[GGA-PBEsol] Ta2CrN3 (space group P-62m), at 9 GPa: volume = 10.3 Å³/atom
[DFT-LDA] strontium calcium titanium oxide Sr2CaTi3O9 (space group Cmmm), ε_[010] = -1%, uniaxial: volume = 11.3 Å³/atom
[GGA-PBEsol] NiAs-type NbS (space group P63/mmc), +2% (0001) biaxial strain: volume = 15.5 Å³/atom; vs observed: unstrained NbS (P63/mmc): volume = 15.42 Å³/atom (diffraction)
[r²SCAN] cubic Y2O3, +2.4% (001) biaxial strain: volume = 15.3 Å³/atom; vs observed: unstrained Y2O3 (Ia-3): volume = 14.91 Å³/atom (diffraction)
[PET-OMAD-S+D3(BJ) (machine-learned potential)] HfGeTe4 (space group Cmc21): volume = 26.2 Å³/atom; vs observed: volume = 29.03 Å³/atom (290 K, diffraction)
[GGA-PBEsol] gallium aluminum nitride Ga2AlN3 (space group Immm), ε_[001] = -0.5%, uniaxial: volume = 9.0 Å³/atom
[MACE-MPA-0 (machine-learned potential)] intermetallic Ti3MoAl8 (space group Imm2), +1.5% (001) biaxial strain: volume = 15.8 Å³/atom
[PET-MAD-S 1.6 (machine-learned potential)] titanium tungsten silicide TiWSi4 (space group Amm2), ε_[100] = +1%, uniaxial: volume = 13.8 Å³/atom
[GGA-PBE] hafnium zirconium niobium nitride Hf2ZrNb2N5 (space group R-3m), +2% (0001) biaxial strain: volume = 11.6 Å³/atom
[GGA-PBEsol] Cd2SeTe (space group Pmn21): volume = 31.1 Å³/atom
[rev-vdW-DF2] In (space group Im-3m): volume = 27.6 Å³/atom; vs observed: In (I4/mmm): volume = 26.02 Å³/atom (diffraction)
[GGA-PBE] intermetallic WMo4 (space group I4/mmm): volume = 16.2 Å³/atom
[GGA-PBE] PdIr3GeSi3 (space group Pm): volume = 15.0 Å³/atom
[MS2] Ru2PtAgAl (space group I4mm): volume = 14.3 Å³/atom
[PET-OMAD-S (machine-learned potential)] Ba2SrTi3O9 (space group Amm2), +1.6% biaxial strain in the (001) plane: volume = 12.7 Å³/atom
[r²SCAN] cubic Laves phase CaPd2: volume = 18.9 Å³/atom
[PBE+D3(BJ)] In3GaTeSe3 (space group P3m1), +2.4% (0001) biaxial strain: volume = 30.3 Å³/atom
[GGA-PBEsol] intermetallic TiMo4 (space group R-3m), under 2 GPa pressure: volume = 15.6 Å³/atom
[GGA-PBEsol] zirconium hafnium oxide ZrHf2O6 (space group C222): volume = 24.6 Å³/atom
[GGA-PBEsol] NiCuAl (space group I4mm), +1% biaxial strain in the (100) plane: volume = 11.7 Å³/atom
[GGA-PBEsol] potassium carbide KC (space group Immm): volume = 25.2 Å³/atom; vs observed: KC (C2/m): volume = 32.07 Å³/atom (diffraction)
[Stillinger-Weber (force field)] Cd2STe (space group R3m), under 0.5 GPa pressure: volume = 28.8 Å³/atom
[GGA-PBEsol] cubic perovskite KBiO3 (space group Pm-3m): volume = 15.0 Å³/atom
[r²SCAN] MgO (space group F-43m): volume = 11.8 Å³/atom; vs observed: MgO (Fm-3m): volume = 9.33 Å³/atom (298 K, diffraction)